Computed values

Experimentally, AgZn (Pm-3m) has a volume of 15.72 Å³/atom (diffraction). Calculations on tetragonal AgZn (P4/mmm) with TPSS yield a mean atomic volume of 15.3 Å³ per atom. Calculations on Sc2In2Al3N7 (R3m) (+1.5% biaxial strain in the (0001) plane) with SevenNet-0 (machine-learned potential) yield a mean atomic volume of 10.9 Å³ per atom.